DFT results

As measured, SiO2 (P42/mnm) has an optical gap of 8.75 eV (single crystal, 290 K, optical absorption threshold). Calculations on α-cristobalite SiO2 [P41212] with PBEsol yield a theoretical minimum direct band gap of 5.637 eV.
Calculations on GeBiSe [C2/m] (on the lattice of GeSbSe) with rev-vdW-DF2 yield a DOS within ~0.2 eV of EF of 0.148 states/eV per atom.
With HSE06, we obtain for Na2MgSnSSe3 [Cm, no. 8] a theoretical energy gap of 2.1 eV.
With MACE-MPA-0 (machine-learned potential), we obtain for MoMnRuZn [F-43m, no. 216] a Hill-averaged shear modulus GH of 63.19 GPa, an aggregate Young's modulus Y (VRH) of 171.2 GPa, an elastic constant C11 of 235.2 GPa, an elastic constant C12 of 176.8 GPa, an elastic constant C44 of 105.2 GPa and a Poisson's ratio (Voigt–Reuss–Hill average) of 0.355.
With PBEsol, we obtain for Sn2S [P6_3/mmc, no. 194] an average volume per atom of 24 Å^3/atom.
With TPSS, we obtain for Hf3TiTa4Si4 [Amm2] (-3% uniaxial strain along [010]) a DOS within ~0.4 eV of EF of 0.487 states/eV per atom.
Calculations on Mn3IrRhSe8 [Cm, no. 8] (under 4 GPa pressure) with r2SCAN (remark: not the ground state) yield a net spin moment of 0.8 μ_B/atom.
Calculations on Zn2EuSb2 [P-3m1, no. 164] with PBEsol yield an average volume per atom of 25 Å^3/atom.